Task: estimate the PBEsol result for BeHg4STe4 (Imm2).
Answer: volume 30 Å³ per atom

Task: estimate the MACE-MPA-0 (machine-learned potential) result for HfRuCuSi2 (I-4m2) (biaxially strained by +2.25% in the (001) plane).
Answer: volume 15 Å³ per atom

Task: estimate the PBEsol result for Al8NP7 (P-4m2).
Answer: volume 19 Å³ per atom

Task: estimate the MACE-MPA-0 (machine-learned potential) result for B3N2P (P3m1).
Answer: volume 8 Å³ per atom

Task: estimate the PET-OMat-S (machine-learned potential) result for GeSiC (P3m1) (at 9 GPa).
Answer: volume 13 Å³ per atom

Task: estimate the HSE06 result for thortveitite-type dicobalt diphosphate.
Answer: volume 11 Å³ per atom
In experiments on Co2P2O7 (C2/m), the volume is 11.36 Å³/atom (298 K, diffraction).

Task: estimate the MACE-MPA-0 (machine-learned potential) result for Na2AgAuS2 (P-6m2).
Answer: volume 22 Å³ per atom

Q: What does HSE06 give for CsK2H6N3 (Cm)?
A: The volume is 16 Å³ per atom.

Task: estimate the r2SCAN result for Al7As5Sb2 (R3m).
Answer: volume 25 Å³ per atom

Task: estimate the LDA result for Ca2HgZnSe4 (R3m).
Answer: volume 29 Å³ per atom

Task: estimate the r2SCAN result for KCu3S2 (P-3m1).
Answer: volume 23 Å³ per atom
In experiments on KCu3S2 (C2/m), the volume is 18.23 Å³/atom (diffraction).

Task: estimate the r²SCAN+rVV10 result for Co4NbV3 (I4/mmm).
Answer: volume 12 Å³ per atom

Task: estimate the r2SCAN result for Na2PdH6 (Fm-3m).
Answer: volume 11 Å³ per atom

Task: estimate the PBEsol result for HfPdAl2 (P4/mmm).
Answer: volume 16 Å³ per atom

Task: estimate the HSE06 result for CaAu2Al (P63/mmc).
Answer: volume 21 Å³ per atom

Q: What does PBEsol give for Ca2FeCo3Si4 (C222)?
A: The volume is 15 Å³ per atom.

Q: What does r2SCAN give for SrCaAuSb (F-43m)?
A: The volume is 28 Å³ per atom.

Task: estimate the r2SCAN result for Ga2AlNAs2 (Cm).
Answer: volume 18 Å³ per atom

Q: What does LDA give for ordered Sn0.4Ge0.6S0.4Se0.6 (R3m) (uniaxial [0001] strain of -2.25%) (remark: doubtful: it relaxed to a cell whose proportions differ from the given one's by over 8%)?
A: The volume is 22 Å³ per atom.

Task: estimate the rVV10 result for Pt3TeSSe4 (P3m1) (biaxially strained by +1% in the (0001) plane).
Answer: volume 22 Å³ per atom

Task: estimate the r2SCAN result for BaLaCuSe3 (Cmcm).
Answer: volume 28 Å³ per atom

Task: estimate the r2SCAN result for Ag3BiS4 (I-42m).
Answer: volume 25 Å³ per atom

Q: What does MACE-MPA-0 (machine-learned potential) give for NaIn2GaI4 (P2/m)?
A: The volume is 40 Å³ per atom.

Q: What does rMS-RPBEl give for YAlO3 (Pnma) (+2.4% uniaxial strain along [100])?
A: The volume is 11 Å³ per atom.
As measured, unstrained YAlO3 (P63/mmc) has a volume of 12.34 Å³/atom (diffraction).